DFT results

ordered AlP₀.₆Sb₀.₄ [R3m], (101̄0) plane strained biaxially by -1.5% by r²SCAN+D3(BJ) -> volume per atom 23.1 Å3/atom
Hf₂SnSe₆ [P3̄m1], (0001) plane strained biaxially by +1.5% by rVV10 -> volume per atom 26.8 Å3/atom
Li₃Nb₃FeOs₂Sn₃ [Imm2] by PBEsol -> volume per atom 15.1 Å3/atom
CdCu2SnTe3Se [Cm] by PBEsol -> volume per atom 28.0 Å3/atom
B4NP2As [Pm] by GFN1-xTB (tight binding) -> volume per atom 10.7 Å3/atom
CdSnBr₆ [R3̄] by BEEF-vdW -> volume per atom 32.5 Å3/atom
La4AlGa3 [Cm] by r2SCAN -> volume per atom 28.5 Å3/atom
CsK₂ScP₂O₈ [P3̄m1], +2.4% uniaxial strain parallel to [112̄0] by r²SCAN+rVV10 -> volume per atom 14.6 Å3/atom; vs measured: unstrained CsK2ScP2O8 (P-3m1): volume = 14.72 Å³/atom (293 K, diffraction)